compound, space group, method, remark, calculated band gap [eV], observed
Tl2MoO6, C2/c, HSE, -, 1.87, -
CaMgO2, Pmmn, r²SCAN, -, 5.08, -
CuZn32Te32, R3m, HSE, -, 0.00, -
Tm5SiS5, C2/m, r²SCAN, 4f levels left out, 0.00, -
Ba2InTaO6, Fm-3m, r²SCAN, -, 4.80, -
Cu17S8, P2, r²SCAN, -, 0.00, -
YSiTe3, P-31m, DD-r²SCANH with spin-orbit coupling, -, 1.07, -
InAlO3, R-3, evGW0, -, 5.32, -
Sr10Ca2Ga4Al10O32Te, I-4, HSE, -, 2.59, -
Sc6Pd7Al16, R3m, r²SCAN, -, 0.00, -
BaPdPt2, Cm, r²SCAN, -, 0.00, -
Na2MgCl4, Imma, HSE, -, 6.28, -
In3GaN4, I-42m, HSE06+D3, -, 1.07, -
Mg4CdZnTe2Se4, P21, HSE, -, 2.19, -
Ba4Sr5B6N12, P-43m, DD-RSH-CAM with spin-orbit coupling, -, 3.95, -
GeTa4Te4, Pbam, HSE, -, 0.00, -
NiCu2Ag3Al2, P4/nmm, r²SCAN, -, 0.00, -
BaSrAlTaO6, F-43m, HSEsol, -, 5.22, -
Cd3ZnO4, P-43m, HSE, -, 1.22, "Cd3ZnO4 (alloy, Fm-3m): optical gap 2.8 eV"
CdIn4P4S, R3m, HSE06+D3, -, 1.44, -
Ge6Si6AsS26, P1, r²SCANh, -, 1.38, -
Hg3Zn3Se4S2, P-421m, DD-r²SCANH with spin-orbit coupling, -, 1.56, -
Sr6Zn3Ga2Ge2Se16, I213, HSE, -, 2.60, -
Ca2CuH5, Ama2, HSE, -, 2.88, -
Ca14PbGe17O48, P1, r²SCAN, -, 1.84, -
ZnSnSbAs, Cc, HSE, -, 0.52, -
YAlN2, Fdd2, r²SCAN, -, 2.98, -
La2O3, P42/nmc, r²SCAN, -, 3.55, La2O3 (P-3m1): band gap 5.5 eV
Hg2CdTeS2, Cc, HSE, -, 0.62, -
LiBaTeF, P4/nmm, HSE, -, 3.38, -
NbSbO5, Cc, HSE, -, 4.15, -
Zn2InSbTe2, Imm2, HSE, -, 1.48, -